First-principles data

According to WC, Cd2MgS3 in No. 156 (+3.6% (0001) biaxial strain) has an electron band mass of 0.15 m0.
According to r2SCAN+rVV10, MgSnN2 in No. 156 has a wavenumber of the lowest-lying optical phonon at the Brillouin zone centre (negative if imaginary) of 133.8 1/cm.
According to rSCAN, Ir has a N(E) within ~0.2 eV of E_F of 0.896 states/eV per atom and a mean magnitude of the group velocity on the Fermi surface of 8.077 10⁵ m/s.
At the r2SCAN level, Mn3Co2NiPb6 in Cmmm (remark: doubtful: the average over energy may be far from the value at the Fermi level itself, and can even change the other way) shows a N(E) within ~0.4 eV of E_F of 0.562 states/eV per atom.
At the PBE level, Hg2H in No. 164 (in the unit cell of Ag2H) shows a N(E) within ~0.2 eV of E_F of 0.292 states/eV per atom and a mean magnitude of the group velocity on the Fermi surface of 11.44 10⁵ m/s.
At the rigid-ion Morse (force field) level, high quartz (SiO2) (+1.5% (0001) biaxial strain) shows a volume of 14.0 Å³/atom. When unstrained SiO2 (P6222) is measured, the volume is 13.23 Å³/atom (diffraction).
At the PET-OMAD-S+D3(BJ) (machine-learned potential) level, Mg3STe2 in No. 156 (remark: without LO-TO splitting) shows a highest phonon wavenumber at q = 0 (without LO–TO splitting) of 365 1/cm.
According to LDA, Ta2Mo2Se5Te3 in No. 156 (remark: doubtful) has a N(E) within ~0.4 eV of E_F of 0.438 states/eV per atom.
At the GFN1-xTB (tight binding) level, Ge shows a volume of 24.4 Å³/atom. Experiment gives Ge (Fd-3m) a volume of 22.63 Å³/atom (diffraction).
According to r2SCAN, ordered Sn0.125Si0.875C in No. 156 (-1.6% (0001) biaxial strain) has a relative change in the (0001) interplanar spacing of 0.324 %.
According to LDA, Re2V2S7Te in P3m1 has a computed bandgap of 0.00 eV.
According to PBEsol, CoNi3Ge2Si2 in Pm (+4.5% biaxial strain in the (001) plane) has a volume of 12.8 Å³/atom.
At the PBE level, a sheet of Mo2ZrSe6 (on the lattice of Hf2ZrSe6) shows a DOS(E_F) of 0.359 states/eV per atom.
According to HSE06@PBE, ordered GaSe0.75S0.25 in No. 156 (ε_biax = -4.5% in the (0001) plane, all other strains zero) has a computed minimum direct band gap of 2.799 eV.
According to PBEsol, CoAs2 in No. 58 has a N(E) within ~0.2 eV of E_F of 0.343 states/eV per atom.
At the PBE level, InAuO in Cmme (remark: doubtful) shows a N(E) within ~0.2 eV of E_F of 0.080 states/eV per atom.